When orthorhombic HfMo₂N₂ (hafnium molybdenum nitride) (space group Immm) is calculated with HSE (remark: without LO-TO splitting), the maximum zone-center phonon frequency (no LO-TO splitting) is 613 cm^-1.
When beta-HgS (ε_[001] = -0.5%, uniaxial) is calculated with r²SCAN (remark: without LO-TO splitting), the maximum zone-center phonon frequency (no LO-TO splitting) is 159 cm^-1. In experiments on HgS (F-43m), the highest zone-centre phonon is 177 cm⁻¹ (film, optical spectra).
We ran GGA-PBEsol on cubic Ti-Pd-Cu-In compound TiPdCuIn (space group F4̄3m) (remark: without LO-TO splitting) and found that its maximum zone-center phonon frequency (no LO-TO splitting) is 203 cm^-1.
We ran GAM on orthorhombic Na₄AuBr₃ (sodium gold bromide) (space group Cmmm) (remark: without LO-TO splitting) and found that its maximum zone-center phonon frequency (no LO-TO splitting) is 188 cm^-1.
We ran HSE on MgZr3N (space group Pmmm) (-3.6% biaxial strain in the (100) plane) (remark: without LO-TO splitting) and found that its maximum zone-center phonon frequency (no LO-TO splitting) is 683 cm^-1.
We ran GGA-PBEsol on Ag2Zn2AlGaTe6 (space group P1) (at 1.5 GPa) (remark: without LO-TO splitting) and found that its maximum zone-center phonon frequency (no LO-TO splitting) is 332 cm^-1.
When Ca2Zn2GeSn (space group P-6m2) is calculated with PET-OMat-S (machine-learned potential) (remark: without LO-TO splitting), the maximum zone-center phonon frequency (no LO-TO splitting) is 219 cm^-1.
When Sr2IrH5 (space group I4mm) (+3.6% uniaxial strain along [001]) is calculated with r²SCAN (remark: without LO-TO splitting), the maximum zone-center phonon frequency (no LO-TO splitting) is 1992 cm^-1.
We ran SevenNet-l3i5+D3(BJ) (machine-learned potential) on chalcopyrite As₂MgSi (remark: without LO-TO splitting) and found that its maximum zone-center phonon frequency (no LO-TO splitting) is 375 cm^-1.
We ran GGA-PBEsol on ε-Ti2N (space group P42/mnm) (-1.5% uniaxial strain along [110]) (remark: without LO-TO splitting) and found that its maximum zone-center phonon frequency (no LO-TO splitting) is 668 cm^-1.
When L11 PdPt is calculated with DFT-LDA (remark: without LO-TO splitting), the maximum zone-center phonon frequency (no LO-TO splitting) is 227 cm^-1.
When Pt3Cd (space group Pm-3m) (on the lattice of Pt3In) is calculated with GGA-PBEsol (remark: without LO-TO splitting), the maximum zone-center phonon frequency (no LO-TO splitting) is 191 cm^-1.
When TiSn3S5Se3 (space group R3m) is calculated with GGA-PBEsol (remark: without LO-TO splitting), the maximum zone-center phonon frequency (no LO-TO splitting) is 333 cm^-1.
We ran SevenNet-0 (machine-learned potential) on tetragonal PtZnSi (platinum zinc silicide) (space group P4/nmm) (remark: doubtful: it relaxed to a cell whose proportions differ from the given one's by over 8%; without LO-TO splitting) and found that its maximum zone-center phonon frequency (no LO-TO splitting) is 286 cm^-1.
We ran r²SCAN on tetragonal BeCN₂ (space group I4̄m2) (+2% strain along the [001] axis, no transverse cell relaxation) (remark: without LO-TO splitting) and found that its maximum zone-center phonon frequency (no LO-TO splitting) is 2151 cm^-1.
When cubic Ti-Nb-Mo compound TiNbMo₄ (space group F4̄3m) is calculated with MACE-MPA-0 (machine-learned potential) (remark: without LO-TO splitting), the maximum zone-center phonon frequency (no LO-TO splitting) is 237 cm^-1.